## C$_{12}$H$_{10}$CdCl$_{2}$N$_{2}$O$_{6}$ (#14)
HSE06 results
calculated E$_{gap}$: 4.6 eV

## Y2NiMnO6 (P21/c)
HSE06 results
calculated E$_{gap}$: 3.1 eV
experiment: band gap = 1.68 eV (monoclinic B-site ordered double perovskite, ceramic, UV-visible absorption)

## C$_{7}$H$_{13}$Cl$_{2}$Mo$_{2}$NO$_{6}$ (#2)
HSE06 results
calculated E$_{gap}$: 3.3 eV

## Cu1 La1 Pu1 S4 (#2)
r²SCAN results
calculated E$_{gap}$: 0.5 eV

## Ag1 Au1 S2 Te2 (#13)
HSE06 results
calculated E$_{gap}$: 0.1 eV

## Ca1 N4 Ta2 (#63)
HSE06 results
calculated E$_{gap}$: 1.2 eV

## Rb8Bi2Se (Immm)
HSE06 results
calculated E$_{gap}$: 0.6 eV

## Ga6 O14 Sr5 (#14)
HSE06 results
calculated E$_{gap}$: 4.8 eV